Calculated properties

formula & symmetry & method & result & experimental value \\
\hline
FeMnLa3S7 & P63 & Boltzmann equation in r2SCAN & off-diagonal share of the lattice thermal conductivity at 300 K from r2SCAN Boltzmann transport 15.27 %; mean phonon Γ/ω (r2SCAN, 300 K) 2.6 % & - \\
sulvanite-type TaCu3S4 & - & Boltzmann equation in r2SCAN & off-diagonal share of the lattice thermal conductivity at 300 K from r2SCAN Boltzmann transport 1.91 %; anisotropy factor κ_lat(max)/κ_lat(min) at T = 300 K from the BTE with the r2SCAN meta-GGA 1.00; lattice thermal conductivity along the least conductive direction at 300 K (BTE, r2SCAN) 4.93 W/m-K; mean relative spectral width of the phonon modes at 300 K from Boltzmann transport theory at the r²SCAN level 2.38 %; r2SCAN BTE lattice thermal conductivity at 300 K, averaged over x, y and z 4.93 W/m-K & - \\
ordered AgInTe0.5S1.5 & C2 & Boltzmann equation in r2SCAN & off-diagonal share of the lattice thermal conductivity at 300 K from r2SCAN Boltzmann transport 11.88 %; anisotropy factor κ_lat(max)/κ_lat(min) at T = 300 K from the BTE with the r2SCAN meta-GGA 1.40; lattice thermal conductivity along the least conductive direction at 300 K (BTE, r2SCAN) 0.67 W/m-K; mean relative spectral width of the phonon modes at 300 K from Boltzmann transport theory at the r²SCAN level 4.33 %; r2SCAN BTE lattice thermal conductivity at 300 K, averaged over x, y and z 0.79 W/m-K & - \\
Nd2MgTiO6 & P21/c & Boltzmann equation in r2SCAN & off-diagonal share of the lattice thermal conductivity at 300 K from r2SCAN Boltzmann transport 8.92 %; anisotropy factor κ_lat(max)/κ_lat(min) at T = 300 K from the BTE with the r2SCAN meta-GGA 1.32; lattice thermal conductivity along the least conductive direction at 300 K (BTE, r2SCAN) 4.76 W/m-K; mean relative spectral width of the phonon modes at 300 K from Boltzmann transport theory at the r²SCAN level 2.58 %; average κ_L (r2SCAN, 300 K) 5.65 W/m-K & - \\
GaCuTeS & Cc & Boltzmann equation in r2SCAN & off-diagonal share of the lattice thermal conductivity at 300 K from r2SCAN Boltzmann transport 0.97 %; anisotropy factor κ_lat(max)/κ_lat(min) at T = 300 K from the BTE with the r2SCAN meta-GGA 1.28; lattice thermal conductivity along the least conductive direction at 300 K (BTE, r2SCAN) 6.98 W/m-K; mean relative spectral width of the phonon modes at 300 K from Boltzmann transport theory at the r²SCAN level 1.87 %; average κ_L (r2SCAN, 300 K) 7.95 W/m-K & - \\
BeMgTe2 & I-42d & Boltzmann equation in r2SCAN+rVV10 & off-diagonal share of the lattice thermal conductivity at 300 K from r2SCAN Boltzmann transport 0.73 %; lattice thermal conductivity anisotropy κ_max/κ_min at 300 K (dispersion-corrected r2SCAN) 1.13; minimum over directions of the lattice thermal conductivity (LTC) at 300 K using r²SCAN with a dispersion correction 14.19 W/m-K; mode-averaged phonon linewidth normalized by frequency at 300 K in r2SCAN with van der Waals corrections 0.5 %; r2SCAN BTE lattice thermal conductivity at 300 K, averaged over x, y and z 15.38 W/m-K & - \\
Cu2ZnSiTe2S2 & C2 & Boltzmann equation in r2SCAN & off-diagonal share of the lattice thermal conductivity at 300 K from r2SCAN Boltzmann transport 1.35 %; r2SCAN anisotropy ratio (max/min) of the lattice thermal conductivity κ_L at 300 K 1.06; minimum over directions of the r2SCAN lattice thermal conductivity (LTC) at 300 K 5.58 W/m-K; mean phonon Γ/ω (r2SCAN, 300 K) 2.4 %; r2SCAN BTE lattice thermal conductivity at 300 K, averaged over x, y and z 5.75 W/m-K & - \\
CuHg2AlS4 & I-4 & Boltzmann equation in r2SCAN & off-diagonal share of the lattice thermal conductivity at 300 K from r2SCAN Boltzmann transport 13.32 %; anisotropy factor κ_lat(max)/κ_lat(min) at T = 300 K from the BTE with the r2SCAN meta-GGA 1.04; lattice thermal conductivity along the least conductive direction at 300 K (BTE, r2SCAN) 0.87 W/m-K; mean relative spectral width of the phonon modes at 300 K from Boltzmann transport theory at the r²SCAN level 4.64 %; average κ_L (r2SCAN, 300 K) 0.882 W/m-K & - \\
Ga2SiS & I-42d & Boltzmann equation in r2SCAN & off-diagonal share of the lattice thermal conductivity at 300 K from r2SCAN Boltzmann transport 1.38 %; anisotropy factor κ_lat(max)/κ_lat(min) at T = 300 K from the BTE with the r2SCAN meta-GGA 1.05; lattice thermal conductivity along the least conductive direction at 300 K (BTE, r2SCAN) 12.91 W/m-K; mean relative spectral width of the phonon modes at 300 K from Boltzmann transport theory at the r²SCAN level 1.45 %; r2SCAN BTE lattice thermal conductivity at 300 K, averaged over x, y and z 13.11 W/m-K & - \\
Ga2Sr3As4 & C2/c & Boltzmann equation in r2SCAN+rVV10 & off-diagonal share of the lattice thermal conductivity at 300 K from r2SCAN Boltzmann transport 10.76 %; anisotropy factor κ_lat(max)/κ_lat(min) at T = 300 K from the BTE with the r2SCAN meta-GGA 1.42; lattice thermal conductivity along the least conductive direction at 300 K (BTE, r2SCAN) 1.41 W/m-K; mean relative spectral width of the phonon modes at 300 K from Boltzmann transport theory at the r²SCAN level 1.71 %; r2SCAN BTE lattice thermal conductivity at 300 K, averaged over x, y and z 1.80 W/m-K & - \\
GaCdSbTe & R3m & Boltzmann equation in r2SCAN & off-diagonal share of the lattice thermal conductivity at 300 K from r2SCAN Boltzmann transport 0.52 %; anisotropy factor κ_lat(max)/κ_lat(min) at T = 300 K from the BTE with the r2SCAN meta-GGA 1.28; lattice thermal conductivity along the least conductive direction at 300 K (BTE, r2SCAN) 6.16 W/m-K; mean relative spectral width of the phonon modes at 300 K from Boltzmann transport theory at the r²SCAN level 1.11 %; average κ_L (r2SCAN, 300 K) 7.32 W/m-K & - \\
ScGdO3 & Pnma & Boltzmann equation in r2SCAN & off-diagonal share of the lattice thermal conductivity at 300 K from r2SCAN Boltzmann transport 11.24 %; mean relative spectral width of the phonon modes at 300 K from Boltzmann transport theory at the r²SCAN level 2.89 % & - \\
ZnK2S2 & Ibam & Boltzmann equation in r2SCAN & off-diagonal share of the lattice thermal conductivity at 300 K from r2SCAN Boltzmann transport 9.70 %; anisotropy factor κ_lat(max)/κ_lat(min) at T = 300 K from the BTE with the r2SCAN meta-GGA 1.94; minimum over directions of the r2SCAN lattice thermal conductivity (LTC) at 300 K 1.21 W/m-K; mean relative spectral width of the phonon modes at 300 K from Boltzmann transport theory at the r²SCAN level 3.28 %; r2SCAN BTE lattice thermal conductivity at 300 K, averaged over x, y and z 1.71 W/m-K & - \\
chalcopyrite AlCuS2 & - & Boltzmann equation in r2SCAN & off-diagonal share of the lattice thermal conductivity at 300 K from r2SCAN Boltzmann transport 1.81 %; anisotropy factor κ_lat(max)/κ_lat(min) at T = 300 K from the BTE with the r2SCAN meta-GGA 1.03; lattice thermal conductivity along the least conductive direction at 300 K (BTE, r2SCAN) 6.90 W/m-K; mean phonon Γ/ω (r2SCAN, 300 K) 2.4 %; average κ_L (r2SCAN, 300 K) 7.05 W/m-K & - \\
GaS & R-3m & Boltzmann equation in r2SCAN+rVV10 & off-diagonal share of the lattice thermal conductivity at 300 K from r2SCAN Boltzmann transport 0.23 %; anisotropy factor κ_lat(max)/κ_lat(min) at T = 300 K from the BTE with the r2SCAN meta-GGA 12.01; lattice thermal conductivity along the least conductive direction at 300 K (BTE, r2SCAN) 2.78 W/m-K; mean relative spectral width of the phonon modes at 300 K from Boltzmann transport theory at the r²SCAN level 0.53 %; r2SCAN BTE lattice thermal conductivity at 300 K, averaged over x, y and z 23.15 W/m-K; direction-averaged lattice thermal conductivity κ_L for 20 nm grains at 300 K from dispersion-corrected r2SCAN 4.74 W/m-K & GaS (P63/mmc): thermal conductivity 10 W/(m K) (single crystal, in the basal plane, 295 K, steady-state heat flow) \\
ilmenite-type NbNaO3 & - & Boltzmann equation in r2SCAN & off-diagonal share of the lattice thermal conductivity at 300 K from r2SCAN Boltzmann transport 7.38 %; anisotropy factor κ_lat(max)/κ_lat(min) at T = 300 K from the BTE with the r2SCAN meta-GGA 2.14; lattice thermal conductivity along the least conductive direction at 300 K (BTE, r2SCAN) 2.85 W/m-K; mean relative spectral width of the phonon modes at 300 K from Boltzmann transport theory at the r²SCAN level 2.59 %; average κ_L (r2SCAN, 300 K) 5.01 W/m-K & - \\
thortveitite-type In2Si2O7 & - & Boltzmann equation in r2SCAN & off-diagonal share of the lattice thermal conductivity at 300 K from r2SCAN Boltzmann transport 2.78 %; anisotropy factor κ_lat(max)/κ_lat(min) at T = 300 K from the BTE with the r2SCAN meta-GGA 1.39; minimum over directions of the r2SCAN lattice thermal conductivity (LTC) at 300 K 7.80 W/m-K; mean relative spectral width of the phonon modes at 300 K from Boltzmann transport theory at the r²SCAN level 1.65 %; r2SCAN BTE lattice thermal conductivity at 300 K, averaged over x, y and z 9.29 W/m-K & - \\
Tl2HgSnTe4 & I-42m & Boltzmann equation in r2SCAN+rVV10 & off-diagonal share of the lattice thermal conductivity at 300 K from r2SCAN Boltzmann transport 22.32 %; anisotropy factor κ_lat(max)/κ_lat(min) at T = 300 K from the BTE with the r2SCAN meta-GGA 1.83; lattice thermal conductivity along the least conductive direction at 300 K (BTE, r2SCAN) 0.24 W/m-K; mean relative spectral width of the phonon modes at 300 K from Boltzmann transport theory at the r²SCAN level 7.91 %; r2SCAN BTE lattice thermal conductivity at 300 K, averaged over x, y and z 0.30 W/m-K & - \\
Ga2PbO4 & Ama2 & Boltzmann equation in r2SCAN+rVV10 & off-diagonal share of the lattice thermal conductivity at 300 K from r2SCAN Boltzmann transport 21.64 %; anisotropy factor κ_lat(max)/κ_lat(min) at T = 300 K from the BTE with the r2SCAN meta-GGA 1.11; lattice thermal conductivity along the least conductive direction at 300 K (BTE, r2SCAN) 1.35 W/m-K; mean relative spectral width of the phonon modes at 300 K from Boltzmann transport theory at the r²SCAN level 4.38 %; r2SCAN BTE lattice thermal conductivity at 300 K, averaged over x, y and z 1.44 W/m-K; direction-averaged lattice thermal conductivity κ_L for 20 nm grains at 300 K from dispersion-corrected r2SCAN 0.998 W/m-K & - \\
CsAl(SeO4)2 & P-3 & Boltzmann equation in r2SCAN & off-diagonal share of the lattice thermal conductivity at 300 K from r2SCAN Boltzmann transport 11.00 %; anisotropy factor κ_lat(max)/κ_lat(min) at T = 300 K from the BTE with the r2SCAN meta-GGA 2.84; lattice thermal conductivity along the least conductive direction at 300 K (BTE, r2SCAN) 0.95 W/m-K; mean relative spectral width of the phonon modes at 300 K from Boltzmann transport theory at the r²SCAN level 2.90 %; r2SCAN BTE lattice thermal conductivity at 300 K, averaged over x, y and z 2.12 W/m-K & - \\
TlY2LiO & P4/mmm & Boltzmann equation in r2SCAN & off-diagonal share of the lattice thermal conductivity at 300 K from r2SCAN Boltzmann transport 2.06 %; mean phonon Γ/ω (r2SCAN, 300 K) 2.4 % & - \\
open-framework Si (Si24) & - & Boltzmann equation in r2SCAN & off-diagonal share of the lattice thermal conductivity at 300 K from r2SCAN Boltzmann transport 0.22 %; anisotropy factor κ_lat(max)/κ_lat(min) at T = 300 K from the BTE with the r2SCAN meta-GGA 2.62; lattice thermal conductivity along the least conductive direction at 300 K (BTE, r2SCAN) 35.55 W/m-K; mean relative spectral width of the phonon modes at 300 K from Boltzmann transport theory at the r²SCAN level 0.33 %; r2SCAN BTE lattice thermal conductivity at 300 K, averaged over x, y and z 65.00 W/m-K; mean phonon thermal conductivity κ_ph at 300 K and 20 nm grain size calculated with the r2SCAN functional 8.65 W/m-K & Si (diamond cubic, Fd-3m): thermal conductivity 150 W/(m K) (300 K) \\
double perovskite TaScBa2O6 & - & Boltzmann equation in r2SCAN & off-diagonal share of the lattice thermal conductivity at 300 K from r2SCAN Boltzmann transport 4.89 %; anisotropy factor κ_lat(max)/κ_lat(min) at T = 300 K from the BTE with the r2SCAN meta-GGA 1.00; lattice thermal conductivity along the least conductive direction at 300 K (BTE, r2SCAN) 7.54 W/m-K; mean relative spectral width of the phonon modes at 300 K from Boltzmann transport theory at the r²SCAN level 1.78 %; average κ_L (r2SCAN, 300 K) 7.54 W/m-K & - \\
ordered In0.2Ga0.8Sb & Imm2 & Boltzmann equation in r2SCAN+rVV10 & off-diagonal share of the lattice thermal conductivity at 300 K from r2SCAN Boltzmann transport 0.91 %; anisotropy factor κ_lat(max)/κ_lat(min) at T = 300 K from the BTE with the r2SCAN meta-GGA 1.32; lattice thermal conductivity along the least conductive direction at 300 K (BTE, r2SCAN) 13.62 W/m-K; mean relative spectral width of the phonon modes at 300 K from Boltzmann transport theory at the r²SCAN level 0.58 %; direction-averaged lattice thermal conductivity κ_L at 300 K from dispersion-corrected r2SCAN 15.6 W/m-K & In0.2Ga0.8Sb (alloy, F-43m): thermal conductivity 0.068 W/(cm K) (polycrystal, 300 K) \\
Ga3SiCN3 & Pm & Boltzmann equation in r2SCAN & off-diagonal share of the lattice thermal conductivity at 300 K from r2SCAN Boltzmann transport 0.00 %; anisotropy factor κ_lat(max)/κ_lat(min) at T = 300 K from the BTE with the r2SCAN meta-GGA 1.26; minimum over directions of the r2SCAN lattice thermal conductivity (LTC) at 300 K 121 W/m-K; mean relative spectral width of the phonon modes at 300 K from Boltzmann transport theory at the r²SCAN level 0.30 %; r2SCAN BTE lattice thermal conductivity at 300 K, averaged over x, y and z 133.44 W/m-K & - \\
RhLaI & P-3m1 & Boltzmann equation in r2SCAN+rVV10 & off-diagonal share of the lattice thermal conductivity at 300 K from r2SCAN Boltzmann transport 2.19 %; mean relative spectral width of the phonon modes at 300 K from Boltzmann transport theory at the r²SCAN level 1.39 % & - \\
SnAl4Sb2Se & I-42m & Boltzmann equation in r2SCAN+rVV10 & off-diagonal share of the lattice thermal conductivity at 300 K from r2SCAN Boltzmann transport 0.43 %; anisotropy factor κ_lat(max)/κ_lat(min) at T = 300 K from the BTE with the r2SCAN meta-GGA 1.17; lattice thermal conductivity along the least conductive direction at 300 K (BTE, r2SCAN) 18.25 W/m-K; mean relative spectral width of the phonon modes at 300 K from Boltzmann transport theory at the r²SCAN level 0.54 %; r2SCAN BTE lattice thermal conductivity at 300 K, averaged over x, y and z 20.32 W/m-K & - \\
indium β-alumina (Al11InO17) & - & Boltzmann equation in r2SCAN & off-diagonal share of the lattice thermal conductivity at 300 K from r2SCAN Boltzmann transport 13.78 %; mean relative spectral width of the phonon modes at 300 K from Boltzmann transport theory at the r²SCAN level 1.56 % & - \\
GaYBa2Te5 & Cmc21 & Boltzmann equation in r2SCAN & off-diagonal share of the lattice thermal conductivity at 300 K from r2SCAN Boltzmann transport 8.65 %; anisotropy factor κ_lat(max)/κ_lat(min) at T = 300 K from the BTE with the r2SCAN meta-GGA 4.38; lattice thermal conductivity along the least conductive direction at 300 K (BTE, r2SCAN) 0.51 W/m-K; mean phonon Γ/ω (r2SCAN, 300 K) 1.8 %; r2SCAN BTE lattice thermal conductivity at 300 K, averaged over x, y and z 1.17 W/m-K & - \\
aragonite (CaCO3) & - & Boltzmann equation in r2SCAN & off-diagonal share of the lattice thermal conductivity at 300 K from r2SCAN Boltzmann transport 20.41 %; anisotropy factor κ_lat(max)/κ_lat(min) at T = 300 K from the BTE with the r2SCAN meta-GGA 1.10; lattice thermal conductivity along the least conductive direction at 300 K (BTE, r2SCAN) 2.31 W/m-K; mean relative spectral width of the phonon modes at 300 K from Boltzmann transport theory at the r²SCAN level 5.09 %; average κ_L (r2SCAN, 300 K) 2.45 W/m-K & thermal conductivity 2.23 W/(m K) (aragonite, polycrystal, 298 K, average over crystal orientations) \\
Bi4Al2S9 & P-3c1 & Boltzmann equation in r2SCAN+rVV10 & off-diagonal share of the lattice thermal conductivity at 300 K from r2SCAN Boltzmann transport 33.34 %; anisotropy factor κ_lat(max)/κ_lat(min) at T = 300 K from the BTE with the r2SCAN meta-GGA 1.29; lattice thermal conductivity along the least conductive direction at 300 K (BTE, r2SCAN) 1.11 W/m-K; mean relative spectral width of the phonon modes at 300 K from Boltzmann transport theory at the r²SCAN level 4.23 %; r2SCAN BTE lattice thermal conductivity at 300 K, averaged over x, y and z 1.22 W/m-K & - \\
ordered Ga0.75Al0.25Se & P63mc & Boltzmann equation in r2SCAN+rVV10 & off-diagonal share of the lattice thermal conductivity at 300 K from r2SCAN Boltzmann transport 0.24 %; anisotropy factor κ_lat(max)/κ_lat(min) at T = 300 K from the BTE with the r2SCAN meta-GGA 29.91; lattice thermal conductivity along the least conductive direction at 300 K (BTE, r2SCAN) 0.85 W/m-K; mean relative spectral width of the phonon modes at 300 K from Boltzmann transport theory at the r²SCAN level 0.67 %; r2SCAN BTE lattice thermal conductivity at 300 K, averaged over x, y and z 17.31 W/m-K & - \\